Simulation summary

Compound; Space group; Case; Theory; Calculated smallest valence-to-conduction band gap at the same k-point [eV]; lab value
Al2NP; P3m1, trigonal; (0001)-plane biaxial strain: +2.4%; HSE06; 0.395; -
Al3Y2N5; Immm, orthorhombic; -; WC; 1.244; -
LuY3O6; R3, rhombohedral; (0001)-plane biaxial strain: +3.6%; PBE; 3.849; -
ordered ZnS0.4Se0.6; I-4m2, tetragonal; (100)-plane biaxial strain: +0.5%; r2SCAN; 1.891; ZnS0.4Se0.6 (alloy, F-43m): band gap = 2.83 eV (film, optical transmittance)
ordered Mo0.75W0.25Se2; Imm2, orthorhombic; -; r²SCAN+rVV10; 1.379; -
LiCdCoF6; P-31c; no spin; HSE03; 4.731; -
Al2GaIn3N6; P3m1, trigonal; -3% [0001] uniaxial strain; HSE06@PBE; 1.377; -
Ti5SiN8; F-43m, cubic; cell parameters taken from Ge5SiN8; PBEsol; 0.314; -